First-principles data

SnTiS₃Se (P3m1), at 6 GPa by DFT-LDA -> volume 18.1 Å³/atom
zinc-blende GaBi by GGA-PBE -> volume 33.9 Å³/atom
Pt₂S₂SeTe (Cm), -3% uniaxial strain along [100] by optB88-vdW -> volume 20.7 Å³/atom
fcc La (Fm-3m) by r2SCAN+rVV10 -> volume 35.8 Å³/atom [expt.: volume 37.03 Å³/atom (diffraction)]
Ge2TeSe (Pmc21) by rVV10 -> volume 27.6 Å³/atom
Fe2PtNi (Pmmm), +1.5% biaxial strain in the (010) plane by PET-OMat-S (machine-learned potential) -> volume 12.8 Å³/atom
GePb₇ (P-43m) by PW91 -> volume 41.1 Å³/atom
BaPbSn₂O₆ (P4/mmm), at 5 GPa by GGA-PBEsol -> volume 13.4 Å³/atom
rock-salt PbTe (Fm-3m) by SCAN -> volume 34.1 Å³/atom [expt.: volume 29.18 Å³/atom (diffraction)]
HfWN2 (P-6) by GGA-PBE -> volume 11.7 Å³/atom
InSbS₄ (Cmmm), at 4 GPa by PET-OMAD-S (machine-learned potential) -> volume 22.1 Å³/atom
AlCu (Pm-3m) by DFT-LDA -> volume 12.5 Å³/atom [expt.: AlCu (C2/m): volume 14.03 Å³/atom (diffraction)]
In2Al2AsPSb2 (Pmm2), -4.5% uniaxial strain along [100] by GGA-PBE -> volume 28.2 Å³/atom
KIn2CP (P4mm) by r²SCAN -> volume 25.6 Å³/atom
α-AlH₃ by GGA-PBE -> volume 8.6 Å³/atom [expt.: AlH3 (Pnnm): volume 9.52 Å³/atom (293 K, diffraction)]
Ag₃AsSe₃ (R3c) by GGA-PBE -> volume 25.0 Å³/atom [expt.: volume 23.06 Å³/atom (diffraction)]
BaSrCr₂O₆ (Fm-3m), +2% biaxial strain in the (001) plane by GGA-PBEsol -> volume 11.6 Å³/atom
In3Al3NSb5 (Pm) by PET-OMAD-S (machine-learned potential) -> volume 27.3 Å³/atom
beta-GaSe (P6₃/mmc), +2% biaxial strain in the (0001) plane by DFT-LDA -> volume 24.3 Å³/atom [expt.: unstrained GaSe (P63/mmc): volume 24.24 Å³/atom (diffraction)]
Sr₂TiFeO₆ (Fm-3m) by LAK (remark: doubtful) -> volume 12.0 Å³/atom
TeSe5 (C2), at 3 GPa by GGA-PBE -> volume 25.1 Å³/atom
FePtPdNi (R3m), +1% biaxial strain in the (10-10) plane by PET-OMat-S (machine-learned potential) -> volume 13.8 Å³/atom
In4GaAlP6 (Cm) by PET-OMAD-S (machine-learned potential) -> volume 23.6 Å³/atom
MgZnO2 (R-3m), -0.8% uniaxial strain along [1-100] by rigid-ion Morse (force field) -> volume 9.2 Å³/atom
Sn₃S₅Se (P3m1) by PET-OMat-S+D3(BJ) (machine-learned potential) -> volume 23.2 Å³/atom
Na2Pb2Cl3I3 (P-4m2) by GGA-PBE -> volume 42.7 Å³/atom
Li₂SbNbO₆ (P4/mmm) by GGA-PBE -> volume 12.2 Å³/atom
W₆Mo (Fmmm), +0.75% uniaxial strain along [010] by r2SCAN+rVV10 -> volume 15.7 Å³/atom
Sr₃MgNb₂O₉ (P-3m1), -0.5% uniaxial strain along [11-20] by SevenNet-l3i5 (machine-learned potential) -> volume 13.3 Å³/atom
ScLuO₃ (R-3c) by MACE-MPA-0 (machine-learned potential) -> volume 13.5 Å³/atom
Mg₂SnSiN₄ (I-4), +2% biaxial strain in the (001) plane by PET-OMAD-S (machine-learned potential) -> volume 12.4 Å³/atom
AgCuS (Cmcm), -1.5% biaxial strain in the (001) plane by GGA-PBEsol (remark: doubtful: it relaxed to a cell whose proportions differ from the given one's by over 8%) -> volume 16.8 Å³/atom [expt.: unstrained AgCuS (Cmcm): volume 18.00 Å³/atom (diffraction)]